## MoFe2B4 [Immm], +0.75% axial strain in the [001] direction
MACE-MPA-0 (machine-learned potential) results
volume: 8.2 Å³/atom
experiment: unstrained MoFe2B4 (Immm): volume = 8.47 Å³/atom (diffraction)

## AgIn [P3m1], +1.6% axial strain in the [0001] direction
SCAN results
volume: 20.8 Å³/atom

## MgCdZn4O6 [Cm], -0.8% axial strain in the [010] direction
DFT-PBE results
volume: 13.0 Å³/atom

## Ca2Ti2MnO8 [C2/m], -1% equibiaxial strain in (001)
DFT-PBEsol results
volume: 11.7 Å³/atom

## CdZnS2 [P-4m2]
DFT-PBEsol results
volume: 21.9 Å³/atom

## aluminium nitride, +2% axial strain in the [0001] direction
PBE+D2 results
volume: 10.7 Å³/atom
experiment: unstrained AlN (P63mc): volume = 10.43 Å³/atom (diffraction)

## Ba3ZrPb2O9 [P4/mmm]
DFT-PBEsol results
volume: 15.3 Å³/atom

## copper indium selenide [P3m1]
PET-MAD-S 1.6 (machine-learned potential) results
volume: 24.5 Å³/atom
experiment: CuInSe2 (I-42d): volume = 24.30 Å³/atom (293 K, diffraction)

## BaSrOSe [P4/mmm], at 6 GPa
SevenNet-l3i5 (machine-learned potential) results
volume: 25.1 Å³/atom

## HfSnSe4 [P4/mmm], pressure: 4 GPa
DFT-r2SCAN results
volume: 23.4 Å³/atom

## Co3Ni5Si8 [Pm], -1% axial strain in the [001] direction
SevenNet-l3i5 (machine-learned potential) results
volume: 12.0 Å³/atom

## TlIn [R-3m]
DFT (LDA) results
volume: 26.2 Å³/atom

## NaLiAs2Se4 [Cm], +1% axial strain in the [010] direction
PET-OMAD-S (machine-learned potential) results
volume: 22.5 Å³/atom

## iron diantimonide [I4/mcm]
rVV10 results
remark: not the ground state; doubtful
volume: 21.0 Å³/atom
experiment: FeSb2 (Pnnm): volume = 20.32 Å³/atom (diffraction)

## 27R-carborundum [R3m]
DFT-PBEsol results
volume: 10.4 Å³/atom
experiment: volume = 10.34 Å³/atom (27-layer polytype, diffraction)

## Nb2WMoS8 [P3m1]
PBE+D3(BJ) results
volume: 18.0 Å³/atom

## CoIrGeSi [Pmn2_1]
DFT (LDA) results
volume: 13.3 Å³/atom

## wurtzite SnC [P63mc]
DFT-r2SCAN results
volume: 16.1 Å³/atom

## Pb2Zn2S3Se [P3m1]
DFT-r2SCAN results
volume: 27.0 Å³/atom

## CdNiO2 [R-3m], +1.2% equibiaxial strain in (0001)
PET-OMat-S (machine-learned potential) results
volume: 11.5 Å³/atom

## Ge2STe [Cm], -4.5% uniaxial strain along [010]
DFT-PBEsol results
volume: 22.5 Å³/atom

## ScAlSe3 [P6_3/mmc]
DFT-PBEsol results
volume: 23.3 Å³/atom

## SnGeSSe3 [P3m1]
PBE+D3(BJ) results
volume: 23.2 Å³/atom

## GeSiO4 [Cmmm], +2% biaxial strain in the (001) plane
SevenNet-l3i5+D3(BJ) (machine-learned potential) results
volume: 8.9 Å³/atom

## YScTi2O6 [P2_1/c]
MACE-MPA-0 (machine-learned potential) results
volume: 12.0 Å³/atom

## monoclinic tungstia [P2_1/c], +1.2% equibiaxial strain in (100)
MACE-MPA-0 (machine-learned potential) results
remark: doubtful
volume: 14.6 Å³/atom
experiment: unstrained WO3 (P21/c): volume = 13.24 Å³/atom (diffraction)

## 2H-gold
DFT-PBE results
volume: 18.0 Å³/atom
experiment: volume = 17.77 Å³/atom (diffraction)

## Mo3ReS5Se3 [P3m1], -1.6% equibiaxial strain in (0001)
PBE+D3(BJ) results
volume: 17.7 Å³/atom

## TaNbN2 [P-6m2]
DFT-PBE results
volume: 10.9 Å³/atom

## Co3NiSi4 [R3], -1.5% axial strain in the [1-100] direction
MACE-MPA-0 (machine-learned potential) results
volume: 10.7 Å³/atom

## CaZrBi2 [R-3m]
TPSS results
volume: 29.9 Å³/atom

## Pd5GaAs [P4/mmm]
DFT-PBEsol results
volume: 15.1 Å³/atom